* tetragonal AuCu2AsTe4 in I-42m, on the lattice of AgCu2AsTe4: r2SCAN (remark: without LO-TO splitting) highest-frequency Γ mode without LO–TO splitting 188 cm⁻¹
* tetragonal Ti2MoGa in P4/mmm: HSE06 E_f -0.42 eV per atom
* dolomite (CaMgC2O6), +1.5% uniaxial strain along [0001]: LDA theoretical minimum direct energy gap 5.375 eV
* tetragonal TaVPd2Si4 in P4/mmm: PBEsol theoretical bandgap energy 0.00 eV
* tetragonal SrS2 in I4/mcm: PBEsol (remark: without LO-TO splitting) highest-frequency Γ mode without LO–TO splitting 476 cm⁻¹ [measured: SrS2 (C2/c): highest zone-centre phonon 474 cm⁻¹ (nanostructure, Raman)]
* trigonal GaAlSeS in P3m1, -3% biaxial strain in the (0001) plane: DD-r²SCANH theoretical minimum direct energy gap 3.600 eV
* orthorhombic NbTiMo2 in Imm2: HSE06 mean density of states in a window of roughly ±0.2 eV centred on EF 0.626 states/eV per atom, average electron speed at the Fermi level 5.041 10⁵ m/s
* Pd2AlSn3 in Pn-3m: vdW-DF-cx (remark: doubtful) mean density of states in a window of roughly ±0.4 eV centred on EF 0.391 states/eV per atom
* trigonal CsPbSb in P3m1: HSE06 highest zone-center phonon frequency of the computed cell 137.9 cm⁻¹
* cubic SrNbOsGa in F-43m: PBEsol V/N 17.8 Å3/atom
* trigonal Sc3In2GaN6 in P3m1, +3.38% shear strain between [1-100] and [0001]: r2SCAN εs 12.6
* tetragonal K2AlTlTe4 in I-42m: r2SCAN a-axis length 8.694 Å, lattice parameter c 7.288 Å, density ρ 4.943 g/cm³, average nearest-neighbor distance ⟨dNN⟩ 2.932 Å